Formula, Symmetry, Method, Mean atomic volume [A^3/atom], expt.
CaNiH3, Pm-3m, r2SCAN, 9, volume = 8.96 Å³/atom (diffraction)
Hg2Te, "P6/mmm, hexagonal", r²SCAN+rVV10, 29, -
In4WO5, "P21, monoclinic", r2SCAN, 16, -
CuMnTeO5F, "Pna21, orthorhombic", r²SCAN+U, 11, -
Li4Mn4CN2S, "P4/mmm, tetragonal", r2SCAN, 11, -
Ag2InAlTe4, "I-4, tetragonal", r²SCAN+rVV10, 32, -
FeS, C2/c, r2SCAN, 15, FeS (P-62c): volume = 15.10 Å³/atom (diffraction)
FeCoNi2Al2, "P-3m1, trigonal", r2SCAN, 12, -
Tl2Sn2TaO5, "Cmmm, orthorhombic", r2SCAN, 21, -
Sc3TiMnP5, P63/mmc, r²SCAN+rVV10, 17, -
SrY2NiO5, P212121, r²SCAN+U, 14, -
BaPt2Si2, I4/mmm, r2SCAN, 21, -